Computed values

Crystal; Symmetry; Case; Method; Remark; Result; experiment
alpha-quartz GeO2; P3221; +1.5% uniaxial strain along [1-100]; rigid-ion Morse (force field); -; volume 17.0 Å³ per atom; unstrained GeO2 (P3221): volume = 13.53 Å³/atom (diffraction)
MnTe (manganese telluride); P6₃/mmc, No. 194; -; DFT (LDA); -; volume 17.4 Å³ per atom; MnTe (Fm-3m): volume = 26.73 Å³/atom (diffraction)
ordered Mg₀.₅Zn₀.₅O; P3m1, No. 156; (0001) in-plane biaxial strain of -1%; MACE-MPA-0 (machine-learned potential); -; volume 12.1 Å³ per atom; -
ordered PtGe₀.₂₅Si₀.₇₅; Pmc2₁, No. 26; uniaxial [010] strain of +2%; rSCAN; -; theoretical energy gap 0.00 eV; -
Mo3WSe8; Pmm2; +1.5% biaxial strain in the (010) plane, other dimensions held; GFN1-xTB (tight binding); -; "directionally averaged hole effective mass (harmonic mean) 0.938 m_e; strain energy 4.456 meV atom⁻¹; mean in-plane normal stress in the tension-positive convention 2.358 GPa"; -
Pb2SSe; R-3m; -; PW91; doubtful: it includes the strain energy of another functional's geometry; enthalpy of formation -0.66 eV/atom; -
wurtzite lithium chloride; -; (0001) in-plane biaxial strain of -1.6%; MACE-MPA-0 (machine-learned potential); -; volume 21.1 Å³ per atom; unstrained LiCl (Fm-3m): volume = 17.00 Å³/atom (diffraction)
Pb3ZrHf2O9; Cmm2; -; DFT-PBE; -; electron effective mass m* 0.34 m_e; -
Hf3SiO8; Immm; -1.5% biaxial strain in the (100) plane; LAK; -; volume 11.1 Å³ per atom; -
MgMn; Pm3̄m, No. 221; -; LAK; -; "D(E) averaged from about 0.4 eV below to about 0.4 eV above EF 0.354 states/eV per atom; maximum spin magnetic moment on a single atom 4.190 Bohr magnetons"; -
body-centered tetragonal carbon; -; -; DFT-PBE; -; lowest optical phonon frequency at Γ (imaginary shown as negative) 758.8 cm-1; -
AlCu₂Se₂; I4/mmm, No. 139; -; DFT-PBEsol; without LO-TO splitting; highest-frequency Γ mode without LO–TO splitting 207 cm-1; -
FeHSe₂; Pnnm, No. 58; (001) in-plane biaxial strain of -1%; PET-OMat-S (machine-learned potential); -; volume 13.9 Å³ per atom; -
NiPt; R3̄m, No. 166; -; PW91; -; "D(E) averaged from about 0.2 eV below to about 0.2 eV above EF 1.406 states/eV per atom; average vF 3.427 10⁵ m/s; spin polarization P close to the Fermi level -63.20 %; maximum spin magnetic moment on a single atom 0.791 Bohr magnetons"; Ni0.5Pt0.5 (alloy, Fm-3m): ordered moment = 0.28 μB (for Ni, magnetic diffuse neutron scattering)
wurtzite CdS; P63mc; -; DFT-r2SCAN; doubtful; average nearest-neighbor distance 2.547 Å; -
ilmenite TiFeO3; R-3; +3% biaxial strain in the (0001) plane; DFT-PBE; -; theoretical energy gap 0.00 eV; -